Crystal, Space group, Case, Method, Result, expt.
L10 AuCu, No. 123, at a pressure of 6 GPa, PBEsol, C13 193.6 GPa; C33 211.1 GPa; C44 88.77 GPa; VRH Poisson's ratio 0.400; longitudinal acoustic velocity (polycrystalline average) 4.073 km/s; isotropic aggregate V_S 1.663 km/s, -
rhombohedral ScInN2, No. 166, -, PBE, C13 88.09 GPa; C33 338.1 GPa; C44 76.02 GPa; VRH Poisson's ratio 0.264; longitudinal acoustic velocity (polycrystalline average) 7.030 km/s; isotropic aggregate V_S 3.980 km/s, -
hexagonal Rh3Ni, No. 187, -, PBEsol, C13 188.6 GPa; C33 449.8 GPa; C44 77.84 GPa; VRH Poisson's ratio 0.330; longitudinal acoustic velocity (polycrystalline average) 5.920 km/s; isotropic aggregate V_S 2.985 km/s, -
MoH2, I4/mmm, on the lattice of TiH2, PBEsol, C13 171.3 GPa; C33 345.6 GPa; C44 92.58 GPa; direction-averaged ω_p 7.273 eV; intraband plasma frequency ω_p (E ∥ ab) 7.493 eV; Drude plasma frequency for light polarized along c 6.811 eV, -
hexagonal Ir3Ni, No. 187, -, PBEsol, C13 227.0 GPa; C33 550.4 GPa; C44 92.06 GPa; VRH Poisson's ratio 0.326; longitudinal acoustic velocity (polycrystalline average) 5.147 km/s; isotropic aggregate V_S 2.617 km/s, -
InAl2P2As, I-4m2, -, PBEsol, C13 57.68 GPa; C33 108.2 GPa; C44 50.51 GPa; VRH Poisson's ratio 0.280; Vickers hardness (empirical model) 5.846 GPa; longitudinal acoustic velocity (polycrystalline average) 5.845 km/s, -
trigonal YAlN2, No. 156, -, PBEsol, C13 113.8 GPa; C33 203.6 GPa; C44 35.06 GPa; VRH Poisson's ratio 0.361; longitudinal acoustic velocity (polycrystalline average) 6.772 km/s; isotropic aggregate V_S 3.159 km/s, -
hexagonal SrMgSi, No. 187, -, PBEsol, C13 21.61 GPa; C33 41.05 GPa; C44 21.48 GPa; direction-averaged ω_p 2.085 eV; intraband plasma frequency ω_p (E ∥ ab) 1.770 eV; Drude plasma frequency for light polarized along c 2.604 eV, -
rhombohedral GaAlN2, No. 160, -0.8% (0001) biaxial strain, PBEsol, C13 91.69 GPa; C33 427.9 GPa; C44 93.36 GPa; strain energy per atom 2.233 meV per atom; mean biaxial stress (tension positive) -3.818 GPa; VRH Poisson's ratio 0.271, -
rutile-type SiO2, -, at a pressure of 16 GPa, PBEsol, C13 229.0 GPa; C33 802.2 GPa; C44 270.1 GPa; VRH Poisson's ratio 0.245; longitudinal acoustic velocity (polycrystalline average) 12.28 km/s; isotropic aggregate V_S 7.140 km/s, "SiO2 (P42/mnm) at ambient pressure: C44 = 258 GPa (single crystal, Brillouin scattering), Poisson's ratio = 0.217 (single crystal, Hill average of measured single-crystal constants), longitudinal speed of sound = 11.78 km/s (polycrystal, ultrasonic); SiO2 (stishovite (rutile structure), P42/mnm) at ambient pressure: C13 = 203 GPa (298 K), C33 = 776 GPa (298 K); SiO2 (stishovite, P42/mnm) at ambient pressure: transverse speed of sound = 7.16 km/s (300 K)"
hexagonal PdBi, No. 194, -, PBEsol, C13 90.49 GPa; C33 137.8 GPa; C44 42.06 GPa; VRH Poisson's ratio 0.386; longitudinal acoustic velocity (polycrystalline average) 3.445 km/s; isotropic aggregate V_S 1.484 km/s, -
tetragonal Cd3MgS4, No. 115, -, PBEsol, C13 54.05 GPa; C33 71.01 GPa; C44 26.21 GPa; VRH Poisson's ratio 0.368; longitudinal acoustic velocity (polycrystalline average) 4.468 km/s; isotropic aggregate V_S 2.040 km/s, -
tetragonal Ta3Mo, No. 123, -, PBEsol, C13 178.8 GPa; C33 309.9 GPa; C44 54.21 GPa; direction-averaged ω_p 8.191 eV; intraband plasma frequency ω_p (E ∥ ab) 8.068 eV; Drude plasma frequency for light polarized along c 8.432 eV, -
tetragonal Al2AsSb, No. 115, +0.75% (001) biaxial strain, PBEsol, C13 44.97 GPa; C33 87.67 GPa; C44 42.77 GPa; strain energy per atom 0.820 meV per atom; mean biaxial stress (tension positive) 0.677 GPa; VRH Poisson's ratio 0.264, -
tetragonal TaRu2Al, No. 123, -, PBEsol, C13 152.6 GPa; C33 446.9 GPa; C44 117.4 GPa; direction-averaged ω_p 3.582 eV; intraband plasma frequency ω_p (E ∥ ab) 4.066 eV; Drude plasma frequency for light polarized along c 2.331 eV, -
TiHfCP, P3m1, -, PBEsol, C13 143.3 GPa; C33 244.1 GPa; C44 51.34 GPa; direction-averaged ω_p 3.665 eV; intraband plasma frequency ω_p (E ∥ ab) 3.740 eV; Drude plasma frequency for light polarized along c 3.512 eV, -
hcp Lu, -, -, r2SCAN, C13 20.14 GPa; C33 90.10 GPa; C44 27.71 GPa; direction-averaged ω_p 4.094 eV; intraband plasma frequency ω_p (E ∥ ab) 3.411 eV; Drude plasma frequency for light polarized along c 5.197 eV, "C13 = 27.8 GPa (hcp, single crystal, 198 K), C33 = 80.86 GPa (hcp, single crystal, 300 K), C44 = 26.79 GPa (hcp, single crystal, 300 K)"
YInN2, P-4m2, -, PBEsol, C13 109.3 GPa; C33 137.9 GPa; C44 42.68 GPa; VRH Poisson's ratio 0.376; longitudinal acoustic velocity (polycrystalline average) 5.374 km/s; isotropic aggregate V_S 2.394 km/s, -
TaWN, P3m1, -, r2SCAN, C13 302.2 GPa; C33 405.0 GPa; C44 74.55 GPa; direction-averaged ω_p 7.202 eV; intraband plasma frequency ω_p (E ∥ ab) 6.802 eV; Drude plasma frequency for light polarized along c 7.942 eV, -
trigonal TiHfCN, No. 156, -, PBEsol, C13 117.8 GPa; C33 552.5 GPa; C44 114.0 GPa; direction-averaged ω_p 4.362 eV; intraband plasma frequency ω_p (E ∥ ab) 3.639 eV; Drude plasma frequency for light polarized along c 5.530 eV, -
hexagonal MgZnO2, No. 187, -, PBEsol, C13 101.0 GPa; C33 223.0 GPa; C44 83.97 GPa; VRH Poisson's ratio 0.339; longitudinal acoustic velocity (polycrystalline average) 6.862 km/s; isotropic aggregate V_S 3.385 km/s, -
trigonal ScGaAlN3, No. 156, -, PBEsol, C13 93.93 GPa; C33 504.9 GPa; C44 118.3 GPa; VRH Poisson's ratio 0.244; longitudinal acoustic velocity (polycrystalline average) 8.945 km/s; isotropic aggregate V_S 5.202 km/s, -
tetragonal TiNb3, No. 123, -, PBEsol, C13 131.1 GPa; C33 210.6 GPa; C44 3.47 GPa; direction-averaged ω_p 7.184 eV; intraband plasma frequency ω_p (E ∥ ab) 7.398 eV; Drude plasma frequency for light polarized along c 6.735 eV, -
tetragonal ScGaAl2N4, No. 82, -, PBEsol, C13 152.3 GPa; C33 228.9 GPa; C44 116.4 GPa; VRH Poisson's ratio 0.312; longitudinal acoustic velocity (polycrystalline average) 8.409 km/s; isotropic aggregate V_S 4.398 km/s, -
Mg2STe, P-4m2, -, PBEsol, C13 39.72 GPa; C33 50.26 GPa; C44 19.28 GPa; VRH Poisson's ratio 0.359; longitudinal acoustic velocity (polycrystalline average) 4.506 km/s; isotropic aggregate V_S 2.114 km/s, -
gamma''-NbNi3, No. 139, -, PBEsol, C13 178.2 GPa; C33 339.9 GPa; C44 126.8 GPa; VRH Poisson's ratio 0.313; longitudinal acoustic velocity (polycrystalline average) 6.250 km/s; isotropic aggregate V_S 3.264 km/s, -
trigonal AuCuSn2, No. 164, -, PBEsol, C13 63.75 GPa; C33 175.0 GPa; C44 43.60 GPa; VRH Poisson's ratio 0.345; longitudinal acoustic velocity (polycrystalline average) 3.648 km/s; isotropic aggregate V_S 1.773 km/s, -
tetragonal TaRhAl2, No. 123, -, r2SCAN, C13 140.2 GPa; C33 241.0 GPa; C44 118.6 GPa; direction-averaged ω_p 5.362 eV; intraband plasma frequency ω_p (E ∥ ab) 5.853 eV; Drude plasma frequency for light polarized along c 4.209 eV, -
ilmenite-type MgGeO3, No. 148, at a pressure of 8 GPa, PBEsol, C13 117.8 GPa; C33 329.0 GPa; C44 101.3 GPa; VRH Poisson's ratio 0.280; longitudinal acoustic velocity (polycrystalline average) 8.386 km/s; isotropic aggregate V_S 4.639 km/s, "MgGeO3 (ilmenite structure, R-3) at ambient pressure: longitudinal speed of sound = 7.97 km/s (polycrystal), transverse speed of sound = 4.21 km/s (polycrystal)"
hexagonal PbTe, No. 187, -, PBEsol, C13 33.85 GPa; C33 94.35 GPa; C44 17.83 GPa; VRH Poisson's ratio 0.360; longitudinal acoustic velocity (polycrystalline average) 2.569 km/s; isotropic aggregate V_S 1.200 km/s, "PbTe (Fm-3m): longitudinal speed of sound = 2910 m/s (300 K, ultrasonic pulse-echo), transverse speed of sound = 1610 m/s, or 1.61 km/s (300 K, ultrasonic pulse-echo); PbTe (rock salt, Fm-3m): Poisson's ratio = 0.28 (ultrasonic sound velocity)"
trigonal AlWCAs, No. 156, -, PBEsol, C13 105.5 GPa; C33 180.7 GPa; C44 50.55 GPa; direction-averaged ω_p 6.606 eV; intraband plasma frequency ω_p (E ∥ ab) 5.042 eV; Drude plasma frequency for light polarized along c 8.948 eV, -
tetragonal GaYN2, No. 115, -, PBEsol, C13 119.0 GPa; C33 171.4 GPa; C44 26.52 GPa; VRH Poisson's ratio 0.390; longitudinal acoustic velocity (polycrystalline average) 5.797 km/s; isotropic aggregate V_S 2.465 km/s, -